{"formula": "TaMo5", "sg": "No. 12", "xc": "GGA-PBEsol", "bulk modulus B [GPa]": 270}
{"formula": "SrPdAs", "sg": "No. 194", "xc": "r²SCAN", "magnetic moment per atom [μB per atom]": 0.00}
{"formula": "Hf7SiO16", "sg": "P1", "case": "Fe on Si's site", "xc": "r2SCAN, against HSE06's band edges", "EC − ED [eV]": 4.83, "acceptor level position above Ev [eV]": 1.53, "deepest defect level measured from the nearest band edge [eV]": 2.22}
{"formula": "ScZr3N(100) surface", "sg": "No. 221", "xc": "the study of a molecule's splitting in DFT (r2SCAN, on a path from the gas that only a learned potential relaxed)", "remark": "on the ScZr side of (100)", "r2SCAN E_act for surface dissociation of H2 (gas-phase initial state) [eV]": 0}
{"formula": "LiZn3Ga", "sg": "Cmcm", "xc": "r2SCAN+rVV10", "volume [Å³ per atom]": 14.8}
{"formula": "Ba2Ir2O7", "sg": "Imm2", "xc": "r²SCAN", "remark": "the magnetic order is undecided", "magnetic moment per atom [μB per atom]": 0.00}
{"formula": "Lu2CSe", "sg": "R-3m", "xc": "HSE", "theoretical min. direct gap [eV]": 0.95, "theoretical energy gap including spin-orbit interaction [eV]": 0.07}
{"formula": "AlWO4", "sg": "No. 12", "xc": "r2SCAN+U", "volume [Å³ per atom]": 9.9, "experiment": "volume 9.78 Å³/atom (diffraction)"}
{"formula": "disilver carbonate (Ag2CO3)", "sg": "No. 11", "xc": "HSE", "ΔEf [eV/atom]": -0.79, "experiment": "formation enthalpy -0.8637 eV/atom (298 K)"}
{"formula": "Mg3TiNi2(311) surface", "sg": "No. 227", "case": "spin-unpolarized", "xc": "r²SCAN", "surface energy σ [J/m^2]": 1.61}
{"formula": "Mn5FeGe3(10-10) surface", "sg": "No. 193", "xc": "r²SCAN", "E_ads(H) from r2SCAN [eV]": -0.57, "E_ads(N) from r2SCAN [eV]": -0.26, "E_ads(H) − E_ads(N) (r2SCAN) [eV]": -0.31}
{"formula": "Ca2BeN2", "sg": "No. 139", "xc": "the study of doping limits (r2SCAN, against HSE06's band edges)", "n-type doping limit below the conduction band minimum [eV]": -1.00, "p-type Fermi-level pinning energy above the valence-band maximum [eV]": -0.30}